1. RbAlSi2O6 [C222_1]: LDA volume 14.9 Å³ per atom
2. tetragonal AgTaO3: HSE volume 12.2 Å³ per atom; vs observed: AgTaO3 (R3c): volume = 12.10 Å³/atom (diffraction)
3. Na2AuC6 (sodium gold carbide) [P-3m1]: GGA-PBE volume 15.5 Å³ per atom
4. Ag2ZnGeS4 [I-42m]: r²SCAN volume 21.4 Å³ per atom
5. ScBeC (scandium beryllium carbide) [P-6m2]: GGA-PBEsol volume 10.0 Å³ per atom
6. Y2AlSi3 [P-6m2]: r²SCAN volume 19.7 Å³ per atom
7. La3ScO (lanthanum scandium oxide) [Pm-3m]: r²SCAN volume 27.0 Å³ per atom
8. RbHgAs (rubidium mercury arsenide) [P6_3/mmc]: r2SCAN+rVV10 volume 31.4 Å³ per atom
9. intermetallic YbMgBi2 [P4/nmm]: r²SCAN volume 29.1 Å³ per atom
10. monoclinic BaCO3 [P2_1/m]: r²SCAN volume 15.7 Å³ per atom; vs observed: BaCO3 (Pnma): volume = 15.19 Å³/atom (diffraction)
11. SnS2 [Pnnm]: r2SCAN+rVV10 volume 22.4 Å³ per atom
12. Pb2GaNbO6 [Cmc21], no spin: r²SCAN volume 12.7 Å³ per atom
13. KTa2O5 [I41/amd]: r²SCAN volume 12.4 Å³ per atom
14. KBiP2S6 [P21]: r2SCAN+rVV10 volume 23.9 Å³ per atom; vs observed: volume = 24.25 Å³/atom (293 K, diffraction)
15. Ag2MgSnS4 [P2/m]: r2SCAN+rVV10 volume 19.0 Å³ per atom
16. KMg2BiTe (potassium magnesium bismuth telluride) [I4mm]: r2SCAN+rVV10 volume 32.8 Å³ per atom
17. CsCu3O2 [P-3m1]: r²SCAN volume 21.0 Å³ per atom; vs observed: volume = 21.65 Å³/atom (diffraction)
18. SrRh2Ge2 [I4/mmm]: r²SCAN volume 19.1 Å³ per atom
19. PbFCl-type PbIF: r2SCAN+rVV10 volume 26.3 Å³ per atom; vs observed: volume = 26.33 Å³/atom (293 K, diffraction)
20. TlCdAsTe3 [P3m1]: r²SCAN volume 32.8 Å³ per atom
21. intermetallic Mg3Ag12Cd3Al2 [R-3m]: r²SCAN volume 17.6 Å³ per atom
22. MgInCl3 (magnesium indium chloride) [R3m]: r²SCAN volume 24.8 Å³ per atom
23. CsPSe3 [C2/c]: r2SCAN+rVV10 volume 32.8 Å³ per atom
24. ZrNbAs (zirconium niobium arsenide) [Pnma]: r²SCAN volume 18.3 Å³ per atom
25. NaAsSe2 [C2/c]: r²SCAN volume 25.7 Å³ per atom; vs observed: NaAsSe2 (Pc): volume = 25.47 Å³/atom (100 K, diffraction)
26. Ca2ZnSiI [R3m]: r2SCAN+rVV10 volume 25.6 Å³ per atom
27. Cr2TeO6 [P4_2/mnm]: r2SCAN+U volume 10.4 Å³ per atom; vs observed: volume = 10.35 Å³/atom (diffraction)
28. CaScNb2N4 (calcium scandium niobium nitride) [P-3m1]: r²SCAN volume 11.4 Å³ per atom
29. UCo [I213]: r²SCAN volume 15.3 Å³ per atom; vs observed: volume = 16.05 Å³/atom (diffraction)
30. BaNiP (barium nickel phosphide) [P-6m2]: r²SCAN volume 22.0 Å³ per atom
31. RbCdScTe3 (rubidium cadmium scandium telluride) [Cmcm]: r²SCAN volume 34.4 Å³ per atom
32. Pb2MgWO6 [Fm-3m]: r²SCAN volume 12.7 Å³ per atom; vs observed: Pb2MgWO6 (Pnma): volume = 12.88 Å³/atom (diffraction)